Simulation summary

With WC, we obtain for neutral Hᵢ in tetragonal ordered Zr₀.₇₅Ti₀.₂₅N (space group I4/mmm) (32-atom cell) a mean density of states in a window of roughly ±0.4 eV centred on EF of 0.379 states/eV per atom.
Measurements on FeNi (P4/mmm) find a volume of 11.49 Å³/atom (diffraction). With LDA, we obtain for L10 FeNi (space group P4/mmm) a volume per atom of 10 A^3/atom.
Calculations on the (100) surface of LuFe2Si2 (space group I4/mmm) (3.9 Å film) with PBEsol yield a mean density of states in a window of roughly ±0.2 eV centred on EF of 1.077 states/eV per atom, a spin polarisation near the Fermi level of -36.37 % and a maximum local spin moment of 1.625 μB.
Calculations on orthorhombic SmAg₂Si₂ (space group Fmmm) with HSE06 yield a mean density of states in a window of roughly ±0.4 eV centred on EF of 0.454 states/eV per atom and a maximum local spin moment of 5.675 μB.
With HSEsol, we obtain for tetragonal Nb₂RhCo₂(100) surface (space group P4/mbm) (10.1 Å film) a theoretical bandgap of 0.0 eV.
With vdW-DF-cx, we obtain for Bi_Mn in monoclinic Mg₅MnS₆ (space group C2/m) (1 in 4) (remark: doubtful) a total spin moment ms of the cell of 14 μB.
Calculations on Co_Cu in wurtzite-stannite Cu₂MnSiSe₄ (1 in 8) with r²SCANh yield a theoretical width of the largest electronic gap close to EF of 1.526 eV, a theoretical occupied-unoccupied gap of 1.526 eV, a total spin moment ms of the cell of 22 μB and a maximum local spin moment of 4.507 μB.
As measured, ZnTe (cubic, F-43m) has a band gap of 2.28 eV (300 K, direct). With HSE06+D3, we obtain for rhombohedral zinc telluride (space group R3̄m) a theoretical bandgap of 1.6 eV.
With r²SCAN, we obtain for orthorhombic AgRh₃Pt₅ (space group Fmm2) a lattice parameter along the a axis of 3.922 angstrom, a lattice parameter b of 11.75 angstrom, a c-axis lattice parameter of 11.68 angstrom, a mass density of 17.18 g/cm3, an average nearest-neighbour interatomic distance of 2.724 angstrom and a mean interatomic distance between platinum and its 12 nearest neighbouring atoms of 2.768 angstrom.
Calculations on tetragonal CuAl₅(101) surface (space group P4/mmm) (8.2 Å film) with EAM (force field) yield a γ_surf of 1.2 J m⁻².
Calculations on hexagonal Fr₂RbSb(0001) surface (space group P6₃/mmc) (18.0 Å film) with PBEsol yield an electron affinity χ of 1.9 eV.
With r²SCAN+D3(BJ), we obtain for monoclinic ordered Zr₀.₇₅Ti₀.₂₅Te₂ (space group C2/m) a mean density of states in a window of roughly ±0.4 eV centred on EF of 0.318 states/eV per atom.
Calculations on Mo_Nb (next to 2 Au and 12 Nb) in tetragonal Nb₃Au₂ (space group I4/mmm) (1 in 15) with PBEsol yield a substitutional energy of 0.0 eV.
Calculations on the (110) surface of Sr3Au2Sn (space group P4/mmm) (10.7 Å film) with PBEsol yield a γ_surf of 0.6 J m⁻².
With PBEsol, we obtain for monoclinic BaCuSn(110) surface (space group C2/m) (12.4 Å film) a mean density of states in a window of roughly ±0.2 eV centred on EF of 0.613 states/eV per atom.
With r²SCAN+D3(BJ)-ATM, we obtain for Ba4SbTe2Cl (space group I4/mmm) a ΔHf of -2.0 eV atom⁻¹.